Simulation summary

LiAl3 [I4/mmm] / PBE / elastic Debye temperature θD 520.4 K
Be4CdSSe4 [Imm2] / PBEsol / elastic Debye temperature θD 381.3 K
Al3AsPSb [Cm] / PET-OMat-S+D3(BJ) (machine-learned potential) / elastic Debye temperature θD 367.9 K
fcc nickel / optB86b-vdW / elastic Debye temperature θD 492.5 K [experiment: Debye temperature = 440 K (calorimetric, fit at T near theta/2)]
AlGaInP3 [Imm2] / GFN1-xTB (tight binding) / elastic Debye temperature θD 354.7 K
Si3Ge7 [Cm] / PET-MAD-S 1.6 (machine-learned potential) / elastic Debye temperature θD 367.1 K
CdP4 [P21/c] / PBEsol / elastic Debye temperature θD 337.4 K
CSi7 [Pm] / PET-OMAD-S (machine-learned potential) / elastic Debye temperature θD 621.5 K
CsF4Ga [I-4m2] / LDA / elastic Debye temperature θD 203.1 K
F2NbSe [P4/mmm] / PBEsol / elastic Debye temperature θD 385.1 K
Mg3SSeTe [Imm2] / PBEsol / elastic Debye temperature θD 234.4 K
Ga2InO6Sc [P-3m1] / PBEsol / elastic Debye temperature θD 553.6 K
hcp copper [P6_3/mmc] / GFN1-xTB (tight binding) / elastic Debye temperature θD 219.4 K [experiment: Cu (fcc, Fm-3m): Debye temperature = 343 K]
CuAl3 [P-3m1] / PBEsol / elastic Debye temperature θD 410.3 K
hexagonal gallium phosphide / PBEsol / elastic Debye temperature θD 421.6 K [experiment: GaP (F-43m): Debye temperature = 446 K (300 K)]
rock-salt InN [Fm-3m] / rev-vdW-DF2 / elastic Debye temperature θD 482.8 K [experiment: InN (P63mc): Debye temperature = 660 K (calorimetric, fit over narrow temperature range, heat capacity Debye fit)]
NbTeF2 [P4/mmm] / PBE / elastic Debye temperature θD 318.1 K
Heusler Co2MnSi, in the Co2MnGa lattice / PBEsol / elastic Debye temperature θD 557.9 K [experiment: unstrained Co2MnSi (Fm-3m): Debye temperature = 520 K (calorimetric, low-temperature specific heat)]
BiCa2NbO6 [Amm2] / PBE / elastic Debye temperature θD 228.9 K
Cd3Zn3S5Se [P3m1] / PBEsol / elastic Debye temperature θD 258.0 K
Al3As4B2Sb [Cm] / PET-OMat-S+D3(BJ) (machine-learned potential) / elastic Debye temperature θD 348.9 K
Fe2MnSn [P4/mmm] / SevenNet-l3i5 (machine-learned potential) (remark: doubtful: it relaxed to a cell whose proportions differ from the given one's by over 8%) / elastic Debye temperature θD 296.7 K
BInPSb [R3m] / r2SCAN / elastic Debye temperature θD 361.2 K
C2HfTa [P4/mmm] / PBE / elastic Debye temperature θD 570.5 K